At the SCAN level, MgCd2Se3 (space group Imm2) shows a harmonic mean of the directional hole effective masses of 0.385 m_0.

In experiments on In (I4/mmm), the volume is 25.49 Å³/atom (diffraction). At the GGA-PBEsol level, In (space group P63/mmc) shows a mean atomic volume of 25.6 Å³ per atom.

At the rev-vdW-DF2 level, WMo3S3Te5 (space group Pm) (under 3 GPa) shows a maximum distance from Te to its first-shell neighbors of 2.730 Å and a dilatation ΔV/V of -6.130 %.

According to LDA, CsBiF4 (space group R-3m) has a bulk elastic modulus of 62 GPa.

Experiment gives Cu2GeSe3 (Imm2) a band gap of 0.8 eV (thermal gap). At the PW91 level, orthorhombic Cu2GeSe3 (space group Imm2) shows a computed bandgap energy of 0.00 eV.

At the r²SCAN level, Ni8GeSi7 (space group Pm) shows a N(E) within ~0.4 eV of E_F of 0.271 states/eV per atom.

According to LDA, CrSe2 (space group P63/mmc) (-1% biaxial strain in the (0001) plane) has a mean atomic volume of 17.7 Å³ per atom.

According to GGA-PBEsol, cubic Mo4GaSe8 has a total magnetic moment per atom of 0.06 μB/atom.

At the GGA-PBEsol level, BaSrNb4O12 (space group P2/m) shows a density of 4.920 g/cc, a mean nearest-neighbour distance of 2.049 Å, a unit-cell parameter a of 5.300 Å, a cell length b of 9.183 Å, a c-axis lattice parameter of 5.468 Å and a conventional unit-cell parameter β of 90.04 °.

According to PET-OMat-S (machine-learned potential), FePdB (space group Ima2) has an E_form of -0.05 eV per atom.

At the GGA-PBE level, ScInN2 (space group R-3m) shows a harmonic mean of the directional hole effective masses of 0.411 m_0.

According to revPBE, TiMoAlC (space group P-3m1) (at 6 GPa) has a N(E) within ~0.2 eV of E_F of 0.315 states/eV per atom.

At the GGA-PBEsol level, ZrTiN2 (space group R-3m) (+1.6% equibiaxial strain in (0001)) shows a unit-cell parameter a of 3.156 Å, a c-axis lattice parameter of 14.96 Å, a density of 6.452 g/cc, a mean nearest-neighbour distance of 2.187 Å, a min. Zr–1NN distance of 2.253 Å and a maximum distance from Zr to its first-shell neighbors of 2.253 Å.

As measured, Sb (P63/mmc) has a volume of 25.11 Å³/atom (diffraction). At the GGA-PBEsol level, Sb (space group P63/mmc) shows a mean atomic volume of 26.3 Å³ per atom.

According to r²SCAN, a two-dimensional structure of WTe2 has an EA of 3.74 eV.

According to GGA-PBEsol, BaSrTi2O6 (space group Amm2) (remark: doubtful) has a harmonic mean of the directional hole effective masses of 1.136 m_0.

According to GGA-PBE, KNi2In9 (space group P6/mmm) (-2% equibiaxial strain in (11-20)) has a computed bandgap energy of 0.00 eV.

According to GGA-PBE, Fe3Ni5 (space group Pmm2) (-1% equibiaxial strain in (001)) has a mean atomic volume of 11.1 Å³ per atom.

At the LDA level, Co2Ni2Cu4Al7 (space group P3m1) shows a total magnetic moment per atom of 0.21 μB/atom.

According to GGA-PBEsol, CrVO4-type PVO4 (magnetic moments reversed on every other (001) plane) has a density of 3.839 g/cc and a mean nearest-neighbour distance of 1.607 Å.

At the PBE+U level, Eu2Ir3Pb5 (space group Cmc21) shows an E_form of -0.15 eV per atom.

According to GGA-PBEsol, La2RuScO6 (space group I4/m) (in the unit cell of La2RuAlO6) has a computed bandgap energy of 0.00 eV.

According to SevenNet-l3i5 (machine-learned potential), In2Ga2AlP5 (space group Cm) has an E_form of -0.38 eV per atom.

According to PET-OMat-S (machine-learned potential), V3Cr3Ga2 (space group Pmm2) has a bulk elastic modulus of 163 GPa.